Computed values

CoY₆Br₁₀ [P-1] by HISS → theoretical VBM–CBM gap 0.82 eV
BiSn₂AgNi₃(010) surface [Cm], film 6.3 angstroms in thickness by HISS → theoretical VBM–CBM gap 0.00 eV
AlGaAsSb [Pmc2₁] by TASK → theoretical VBM–CBM gap 1.03 eV
RuRb₂Cl₅Br(100) surface [I4mm], film 14.1 angstroms in thickness by hybrid DFT (HSE06) (remark: doubtful) → theoretical VBM–CBM gap 1.53 eV
Ba2HfTiS6 [P4mm] by M08-SO → theoretical VBM–CBM gap 3.16 eV
AlIn₃N₃P(11-20) surface [P3m1], film 3.5 angstroms in thickness by HSE12 → theoretical VBM–CBM gap 2.81 eV
CoFe₃Mn(010) surface [Cm], film 3.9 angstroms in thickness by hybrid DFT (HSE06) → theoretical VBM–CBM gap 0.00 eV
Cu₂La [I4₁/amd] by DFT (PBEsol) → theoretical VBM–CBM gap 0.00 eV
NiPdCa₂As₄ [Pm] by DFT (r2SCAN) → theoretical VBM–CBM gap 0.00 eV
HfBC [P-6m2] by hybrid DFT (HSE06) → theoretical VBM–CBM gap 0.00 eV
Li₉SbAs₂ [Immm] by DD-RSH-CAM → theoretical VBM–CBM gap 1.66 eV
ThNCl(101) surface [P4/nmm], film 10.5 angstroms in thickness by hybrid DFT (HSE06) → theoretical VBM–CBM gap 3.74 eV [observed: bulk ThNCl (P4/nmm): band gap = 3.79 eV (UV-vis diffuse reflectance)]